{"compound": "LiIr", "space_group": "P-6m2", "method": "DFT (PBE)", "cell volume per atom [Å^3/atom]": 13.5, "experimental value": "volume 13.36 Å³/atom (diffraction)"}
{"compound": "InP: the InP(110) surface with 2 O and 2 H added, and 3 In removed, structure 20e8e0", "method": "r2SCAN meta-GGA", "E − E_initial [eV]": -3.36}
{"compound": "Sc₃BeBi", "space_group": "Pm3̄m", "system": "(110) slab", "method": "r²SCAN+rVV10", "electron work function [eV]": 3.03}
{"compound": "Sb₂Se₂S", "space_group": "R3̄m", "method": "r²SCAN+rVV10", "cell volume per atom [Å^3/atom]": 26.2}
{"compound": "Y₂Ni₂Sn", "space_group": "Immm", "method": "BEEF-vdW", "cell volume per atom [Å^3/atom]": 20.4}
{"compound": "strontium tetraborate (SrB₄O₇)", "space_group": "Pmn2₁", "system": "(111) slab", "method": "r2SCAN meta-GGA", "surface formation energy [J m-2]": 1.18}
{"compound": "SrLa₂O₄", "space_group": "Fd3̄m", "method": "r2SCAN meta-GGA", "magnetic moment per atom [Bohr magnetons per atom]": 0.00}
{"compound": "TiGe₃O₈", "space_group": "P4̄m2", "method": "r²SCAN+rVV10", "cell volume per atom [Å^3/atom]": 12.1}
{"compound": "EuZn2As2", "space_group": "P-3m1", "method": "r²SCAN+rVV10", "remark": "the magnetic order is undecided", "largest atomic magnetic moment [μB]": 6.82, "saturation magnetic polarisation Js [T]": 0.77, "absolute DOS spin polarization at EF [%]": 91, "lowest energy among non-FM spin configurations, referenced to FM [meV per magnetic atom]": 2, "experimental value": "ordered moment 7.33 μB (single crystal, for Eu, 4 K, single-crystal neutron diffraction), saturation moment per atom 1.4 μB (trigonal, single crystal, 2 K, VSM magnetization)"}
{"compound": "Gd2CI2", "space_group": "P-3m1", "method": "r²SCAN+rVV10", "energy per unit area required to peel a layer from the bulk [meV/Å^2]": 16.1, "non-dispersion part of the exfoliation energy [meV/Å^2]": 2.6}
{"compound": "Ra₂Pd₂AgTl", "space_group": "Cm", "system": "(101̄) slab", "method": "PET-MAD (on structures that it relaxed, not DFT)", "dissociative adsorption barrier of gas-phase N₂ (MLIP, on MLIP-relaxed structures) [eV]": 2.76}
{"compound": "α-BaZn₂As₂", "method": "r2SCAN meta-GGA", "ρ_calc [g cm⁻³]": 5.99, "signed distance to the hull of all other phases (positive above) [meV atom⁻¹]": -113, "cohesion energy [eV per atom]": 2.98}